1. dicobalt boride (Co2B) (I4/mcm, no. 140): MGGAC electronic DOS in a window of about ±0.4 eV centered on the Fermi energy 0.582 states/eV per atom, spin polarization around the Fermi energy -59.86 %, maximum atom-resolved spin moment 1.484 μ_B; vs observed: ordered moment = 0.76 μB (tetragonal I4/mcm, for Co, magnetization)
2. wolframite indium orthotantalate (P2/c, no. 13), Ge_In, 1 out of 4: r2SCAN cell length a 4.838 angstrom, b-axis length 5.731 angstrom, lattice parameter c 5.174 angstrom, average distance from the dopant site to its 6 nearest neighbors 2.097 angstrom, per-atom volume change ΔV/V0 -1.211 %
3. D019 Ti3Sn (P63/mmc), Ag substituting for Sn, 8.33% Ag: LDA (remark: doubtful: the average over energy may be far from the value at the Fermi level itself, and can even change the other way) electronic DOS in a window of about ±0.4 eV centered on the Fermi energy 1.169 states/eV per atom
4. ZnC (P63/mmc), Ga substituting for Zn, 6.25% Ga: vdW-DF-cx electronic DOS in a window of about ±0.4 eV centered on the Fermi energy 0.152 states/eV per atom
5. KNaO2Tl2 (Cm, no. 8), (010) facet, 5.3 Å thick film: HISS electron affinity (EA) 2.22 eV
6. AsClSe (C2/m, no. 12), nanosheet, 2-layer: HSE12 theoretical minimum direct energy gap 2.046 eV, harmonic average of the effective mass of holes over crystal directions 0.697 m_e
7. C4Ge2PbSi3Sn2 (P1, no. 1): r2SCAN electronic DOS in a window of about ±0.4 eV centered on the Fermi energy 0.179 states/eV per atom
8. AgPd2Sc4, thin (0001)-oriented layer, ≈15-Å-thick layer with the outermost Sc substituted by Er, indices in the ordered crystal's lattice basis: PBEsol electronic DOS in a window of about ±0.2 eV centered on the Fermi energy 1.915 states/eV per atom, spin polarization around the Fermi energy -54.19 %, maximum atom-resolved spin moment 2.370 μ_B
9. LaSi4Sr (I-4m2, no. 119), (100) facet, 4.4 Å thick film: r2SCAN E_vac − EF 2.99 eV
10. Ba2LaO6Ta (R-3, no. 148), Fe_Ta, 1 out of 4: r2SCAN (remark: doubtful) substitution energy E_sub 7.39 eV
11. Cr3HfN6Ti2 (P3m1, no. 156), V_N^{0} (site 4 of 6), 48-atom supercell: r2SCAN electronic DOS in a window of about ±0.4 eV centered on the Fermi energy 0.309 states/eV per atom, spin polarization around the Fermi energy -3.18 %, net spin magnetization integrated over the cell 31.23 μ_B, maximum atom-resolved spin moment 2.575 μ_B
12. Fe2O6SnTl (R3, no. 146), As_Sn, 1 out of 4: PBEsol (remark: doubtful) substitution energy E_sub 1.68 eV
13. CoGeNiZn (F-43m, no. 216): r²SCAN+rVV10 atomic volume 11.7 Å³/atom
14. GaLa3MnSe7 (P63, no. 173): SOGGA (remark: not the ground state) theoretical largest Eg near the Fermi energy 0.549 eV, theoretical energy gap between occupied and unoccupied states 0.549 eV
15. CdNa2STe (P3m1, no. 156): MS-PBEl harmonic average of the effective mass of holes over crystal directions 0.332 m_e
16. CrIr3 (Pm-3m, no. 221), (311) facet, 5.7 Å thick film: PBEsol specific surface energy 3.57 J m⁻²
17. Hg3S2Se (P3m1), (11-20) surface, 8.4 Å film: r2SCAN mean nearest-neighbor separation 2.510 angstrom, separation of the film's two opposite outermost atomic planes 7.070 angstrom, shortest interatomic distance d_min 2.479 angstrom
18. CoO2Pt delafossite, P_O, 1 out of 14: r²SCAN+rVV10 substitution energy E_sub 3.87 eV
19. PdPt2Te6 (P-31m, no. 162): r2SCAN cell length a 7.027 angstrom, lattice parameter c 5.383 angstrom, crystal density 9.105 g/cm3, mean nearest-neighbor separation 2.706 angstrom, shortest interatomic distance d_min 2.703 angstrom
20. CoFe6Ni (R-3m, no. 166), Co_Fe^{0} (next to 8 Fe), supercell size: 32 atoms, reference: pure elements: r2SCAN E_f -0.48 eV
21. NbNi2 (P63/mmc, no. 194): BEEF-vdW electronic DOS in a window of about ±0.4 eV centered on the Fermi energy 1.379 states/eV per atom
22. Ga5RhZr3 (P-62m, no. 189), (10-10) facet, 17.2 Å thick film: HSE06 (remark: doubtful: it includes the strain energy of another functional's geometry) specific surface energy 1.55 J m⁻²
23. GeSi11Sn2 (Cm, no. 8), V_Si^{0} (site 3 of 11), supercell size: 42 atoms, reference: pure elements: LDA (remark: doubtful: it includes the strain energy of another functional's geometry) E_f 1.39 eV
24. Nb3S4 (P63/m, no. 176), Br_S (6-fold site), 6.25% Br substitution: PBEsol electronic DOS in a window of about ±0.4 eV centered on the Fermi energy 0.390 states/eV per atom
25. AuI2Rb3 (I4/mmm, no. 139): PBEsol elastic Debye temperature θD 102.3 K
26. AlGaS2Se (Cm, no. 8), (010) facet, 9.3 Å thick film: HISS (remark: doubtful: the cells may differ in a second way, such as a distortion that only some of them made, so their differences needn't come from the stated change) theoretical minimum direct energy gap 3.702 eV
27. Ta11Nb (Cmmm), (010) surface, 13.9 Å film: SevenNet-l3i5 (machine-learned potential) specific surface energy 1.89 J m⁻²
28. ScNi2Al3 (P63/mmc), Au substituting for Ni, 1 in 16: PBEsol electronic DOS in a window of about ±0.4 eV centered on the Fermi energy 0.432 states/eV per atom
29. thallous nitrite (TlNO2) (P3121, no. 152), (10-10) facet, 15.9 Å thick film: r2SCAN electron affinity (EA) 3.65 eV
30. Y2ScIn3Se6 (C2/m), Cd substituting for In (site 2 of 2), 1 in 12: r2SCAN substitution energy E_sub 0.75 eV
31. hexagonal dilithium peroxide, As_O, 2.78% As substitution: r2SCAN cell length a 3.159 angstrom, lattice parameter c 7.717 angstrom, ⟨dNN⟩ at the dopant site 1.824 angstrom, per-atom volume change ΔV/V0 4.690 %
32. As2Bi5Ga6In2Sb (Fmm2, no. 42): PBEsol atomic volume 30.3 Å³/atom